crystal; space group; system; theory; remark; result; expt.
Pb1 Pd4 Sc4 Sn1; P4/mbm; -; r²SCAN; -; mean atomic volume 19 Å^3/atom; -
Ga2 Ti3; P4/mbm; -; r2SCAN+SOC; doubtful: it includes the strain energy of another functional's geometry; ΔE_f -0.5 eV/atom; -
C16H10HgN4O2; P-1; at 4.5 GPa; rVV10; -; mean atomic volume 9 Å^3/atom; C16H10HgN4O2 (P-1) at ambient pressure: volume = 10.44 Å³/atom (85 K, diffraction)
Pt3AgCu4; Pmm2; -3% uniaxial strain along [010]; PBEsol; -; theoretical band gap 0.0 eV; -
Lu2 O5 Sr2; P4/mmm; -; HSE06; doubtful: the cell is unstable against strain in DFT; "elastic constant C11 149.6 GPa; elastic constant C12 164.0 GPa; elastic constant C13 59.83 GPa; elastic constant C33 140.0 GPa; elastic constant C44 32.87 GPa"; -
O4 Sn1 Sr2; P42/ncm; +0.5% uniaxial strain along [001]; PBEsol0; -; "theoretical lowest direct band-gap energy E_dir 5.229 eV; median energy of optical transitions 11.34 eV"; unstrained O4 Sn1 Sr2 (Cmce): optical gap = 4.6 eV (roughly, at an unstated temperature, by optical absorption)
Bi2Se2Te; Pm; -; GW (G₀W₀@r2SCAN); -; theoretical band gap 0.8 eV; Bi2Se2Te (alloy, R-3m): band gap = 0.25 eV (ARPES at 10-80 K)
SrMnAs2; I4/mmm; at 1.5 GPa; WC; -; magnetic moment per atom 0.0 μB per atom; -
Cu1 Sr1; Pm-3m; -; r²SCAN; -; "ρ 4.764 g/cm3; average nearest-neighbor distance 3.247 angstrom; unit-cell parameter a 3.749 angstrom; d_min(Cu–any atom) 3.247 angstrom"; -
La4 O12 Ti3; R-3; -; r²SCAN; -; "unit-cell parameter a 5.566 angstrom; lattice constant c 26.20 angstrom; ρ 6.317 g/cm3; average nearest-neighbor distance 2.024 angstrom; shortest center-to-vertex distance in the La coordination polyhedron 2.425 angstrom; longest La bond length in the first coordination shell 2.815 angstrom"; a = 5.551, c = 26.178 Å (12R)
Cl4 Cu4 I2 K1 Rb1; Pm; +1.5% biaxial strain in the (100) plane; HSE06; doubtful; direction-averaged hole mass m_h (harmonic mean) 2.794 m_0; -
C1 Mn4; Pm-3m; -; PBEsol; doubtful; ΔE_f -0.1 eV/atom; -
Ag2 Ni1 Pd9; P4/mmm; -1% biaxial strain in the (001) plane; TM; doubtful: the k-mesh, or the interpolation on it, may be too coarse; largest on-site spin moment 0.937 μ_B; -
Ge1 Mo1 O2; P3m1; on the lattice of MoSnO2; rev-vdW-DF2; -; "reflectivity R(λ = 589 nm) 73.27 %; refractive index n (λ = 589 nm) 1.225; extinction coefficient k at 589 nm 3.657; refractive index n (λ = 193 nm) 2.386; extinction coefficient k at 193 nm 1.425"; -
Ba4 Sb5 Sn2; P2/m; -; HISS; -; mean density of states in a window of roughly ±0.4 eV centred on E_F 0.310 states/eV per atom; -
MnCoO4; P21; -; rVV10; doubtful; ΔE_f -1.4 eV/atom; -
K1 P2 Tl1 Zn2; P-3m1; on the lattice of RbTlZn2P2; PBEsol; -; "elastic constant C33 46.88 GPa; elastic constant C44 15.81 GPa; Poisson's ratio ν_H in the Hill approximation 0.232; aggregate compressional wave velocity V_P 3.822 km s⁻¹; transverse sound velocity v_t of the polycrystalline aggregate 2.259 km s⁻¹; θ_D from elastic constants 258.1 K"; -
N; P63/mmc; -2% biaxial strain in the (0001) plane; HSE06+D3; -; m_e* 1.51 m_0; -
tetragonal BiFeO3; -; +1.2% uniaxial strain along [110]; r2SCAN+rVV10; -; mean atomic volume 13 Å^3/atom; unstrained BiFeO3 (R3c): volume = 12.48 Å³/atom (diffraction)
Ba2AuN; Cmcm; -; PBEsol; -; ΔE (vs. R-3m phase) -9.16 meV/atom; -
O3 Pd1 Te1; P21/m; -; HSE12; -; theoretical band gap 2.5 eV; -
Ag1 La2 Pb1; Fm-3m; -; r²SCAN; -; "ρ 8.148 g/cm3; average nearest-neighbor distance 3.398 angstrom; unit-cell parameter a 7.848 angstrom; average of the 8 shortest interatomic distances from the Pb site 3.398 angstrom"; -
C5H6N2O5; P-1; at 2 GPa; HSE06+D3(BJ); -; mean atomic volume 8 Å^3/atom; C5H6N2O5 (P-1) at ambient pressure: volume = 9.51 Å³/atom (298 K, diffraction)
Ga2 Mg1 Mn1 Ru4; P4/mmm; at 7.5 GPa; r2SCAN+rVV10; -; magnetic moment per atom 0.2 μB per atom; -
Al2 Fe3 Sn1; P-3m1; -; LDA; -; magnetic moment per atom 0.2 μB per atom; -
Sc2AsSb; R-3m; +0.75% biaxial strain in the (10-10) plane; SCAN; -; "mean density of states in a window of roughly ±0.2 eV centred on E_F 0.162 states/eV per atom; Fermi velocity averaged over the Fermi surface 6.598 10⁵ m/s"; -
Cs1 Pd1 Rb1 Si2; P3m1; -; LDA; -; mean atomic volume 39 Å^3/atom; -
Cr1 Ta11; Cmmm; -; r²SCAN; -; "unit-cell parameter a 4.634 angstrom; lattice constant b 13.88 angstrom; lattice constant c 6.559 angstrom; ρ 16.08 g/cm3; average nearest-neighbor distance 2.788 angstrom; shortest center-to-vertex distance in the Cr coordination polyhedron 2.742 angstrom"; -
Al1 Cu1 Ni1; Imma; at 4.5 GPa; HSEsol; -; theoretical band gap 0.0 eV; -
C4H5BrClN3; P-1; -; r2SCAN+rVV10; -; mean atomic volume 12 Å^3/atom; volume = 11.97 Å³/atom (158 K, diffraction)
Cd1 Mg2 O4 Zn1; P3m1; +2.4% biaxial strain in the (0001) plane; PBEsol; without LO-TO splitting; ω_max(Γ) 585 cm^-1; -
Bi; Pnma; -; r²SCAN; doubtful; mean atomic volume 34 Å^3/atom; Bi (R-3m): volume = 35.07 Å³/atom (78 K, diffraction)